According to rev-vdW-DF2, HfZrO4 [C2/m] has a volume of 13.9 Å³/atom. According to GGA-PBE, Sn2CGe [P3m1] has a volume of 22.7 Å³/atom. At the PBE+D3 level, MgCdTe2 [I-42d] shows a volume of 34.3 Å³/atom. In the lab, YIr (Pm-3m) shows a volume of 19.65 Å³/atom (diffraction). At the GGA-PBEsol level, B2 YIr [Pm-3m] shows a volume of 19.4 Å³/atom. In experiments on BeNaAs (P63/mmc), the volume is 18.85 Å³/atom (diffraction). According to BLYP, BeNaAs [P63/mmc] has a volume of 19.8 Å³/atom. At the MACE-MPA-0+D3(BJ) (machine-learned potential) level, SnSeS [P1] shows a volume of 23.8 Å³/atom. At the r2SCAN+D3(BJ) level, In2TeSe [R3m] shows a volume of 32.6 Å³/atom. At the GGA-PBE level, TiHfSi2Ge2 [P2] shows a volume of 16.3 Å³/atom.